Simulation summary

Crystal, Space group, Case, lab value, Functional, Remark, Result
RbMgInP2, P-4m2, -, -, DFT-PBEsol, -, density 3.155 g/cm³; mean distance to the nearest neighbour 2.760 Å; lattice constant a 4.363 Å; lattice constant c 7.924 Å; mean distance from the Mg site to its 4 nearest neighbours 2.617 Å
hexagonal LaAuAl, P6_3/mmc, -, -, DFT-r2SCAN, -, density 8.235 g/cm³; mean distance to the nearest neighbour 2.873 Å; lattice constant a 4.585 Å; lattice constant c 8.038 Å; mean distance from the Al site to its 3 nearest neighbours 2.647 Å
orthorhombic HfTa3Si4, Pmmm, -, -, DFT-PBEsol, -, density 10.98 g/cm³; mean distance to the nearest neighbour 2.598 Å; lattice constant a 3.599 Å; lattice constant b 4.647 Å; lattice constant c 7.538 Å; mean distance from the Ta site to its 12 nearest neighbours 2.842 Å
monoclinic Nb2CoCu, Pm, -, -, DFT-PBEsol, -, density 9.124 g/cm³; mean distance to the nearest neighbour 2.582 Å; lattice constant a 2.719 Å; lattice constant b 4.363 Å; lattice constant c 4.746 Å; β of the conventional cell 94.70 °
Ge3C2, Imm2, -, -, rev-vdW-DF2, -, density 5.667 g/cm³; mean distance to the nearest neighbour 2.089 Å; lattice constant a 2.999 Å; lattice constant b 3.002 Å; lattice constant c 31.49 Å; mean distance from the Ge site to its first shell of neighbours 2.323 Å
monoclinic ZnSnO2, Pm, -, -, PBE+D3(BJ), -, density 5.433 g/cm³; mean distance to the nearest neighbour 2.041 Å; lattice constant a 6.185 Å; lattice constant b 4.119 Å; lattice constant c 7.818 Å; β of the conventional cell 95.80 °
rhombohedral LiMnO2, R-3m, -, "LiMnO2 (orthorhombic, Pmmn): density = 4.2 g/cm³", DFT-PBE, not the ground state, density 4.176 g/cm³; mean distance to the nearest neighbour 2.074 Å; lattice constant a 2.981 Å; lattice constant c 14.55 Å; mean distance from the Mn site to its 6 nearest neighbours 2.041 Å
orthorhombic SnZr3O8, Amm2, -, -, DFT-PBEsol, -, density 6.407 g/cm³; mean distance to the nearest neighbour 2.053 Å; lattice constant a 3.568 Å; lattice constant b 7.206 Å; lattice constant c 10.49 Å; mean distance from the Sn site to its 8 nearest neighbours 2.237 Å
orthorhombic WMoCo5Ir, Amm2, -, -, DFT-r2SCAN, -, density 13.20 g/cm³; mean distance to the nearest neighbour 2.512 Å; lattice constant a 4.173 Å; lattice constant b 5.193 Å; lattice constant c 8.898 Å; mean distance from the Co site to its 12 nearest neighbours 2.569 Å
cubic Li3NbS4, P-43m, -, "Li3NbS4 (rock salt): density = 2.92 g/cm³ (powder, mechanochemically prepared, may contain amorphous phase, gas pycnometry)", DFT-PBE, -, density 1.763 g/cm³; mean distance to the nearest neighbour 2.379 Å; lattice constant a 6.109 Å; mean distance from the Li site to its 4 nearest neighbours 2.546 Å
ferroelectric LiNbO3, R3c, started as R3c, "density = 4.61 g/cm³, a = 5.15, c = 13.864 Å (single crystal, 298 K, congruent composition)", DFT-PBE, -, density 4.506 g/cm³; mean distance to the nearest neighbour 1.924 Å; lattice constant a 5.190 Å; lattice constant c 14.02 Å; shortest distance from Nb to another atom 1.884 Å
orthorhombic Pb2AlNbO6, Pmm2, -, -, DFT-PBEsol, -, density 8.586 g/cm³; mean distance to the nearest neighbour 2.036 Å; lattice constant a 3.926 Å; lattice constant b 7.803 Å; lattice constant c 3.979 Å; mean distance from the Al site to its 6 nearest neighbours 1.960 Å
B2 MgAg, Pm-3m, -, "density = 6.05 g/cm³ (beta', single crystal, 250 K), a = 3.313 Å (295 K)", DFT-PBE, -, density 5.921 g/cm³; mean distance to the nearest neighbour 2.888 Å; lattice constant a 3.334 Å; mean distance from the Ag site to its 8 nearest neighbours 2.888 Å
hexagonal SnO, P6_3mc, -, SnO (P4/nmm): density = 6.45 g/cm³ (given as specific gravity), rev-vdW-DF2, -, density 5.554 g/cm³; mean distance to the nearest neighbour 2.220 Å; lattice constant a 4.119 Å; lattice constant c 5.482 Å; shortest distance from Sn to another atom 2.220 Å
wurtzite GaP, -, -, "GaP (P63mc): a = 3.842, c = 6.335 Å (nanostructure, synchrotron X-ray diffraction); GaP (zinc blende, F-43m): density = 4.1 g/cm³ (direct measurement)", DFT (LDA), -, density 4.258 g/cm³; mean distance to the nearest neighbour 2.334 Å; lattice constant a 3.803 Å; lattice constant c 6.271 Å; mean distance from the Ga site to its 4 nearest neighbours 2.336 Å
CsNiCl3, R-3m, -, -, DFT-PBEsol, -, density 4.010 g/cm³; mean distance to the nearest neighbour 2.608 Å; lattice constant a 7.043 Å; lattice constant c 25.85 Å; mean distance from the Ni site to its 6 nearest neighbours 2.388 Å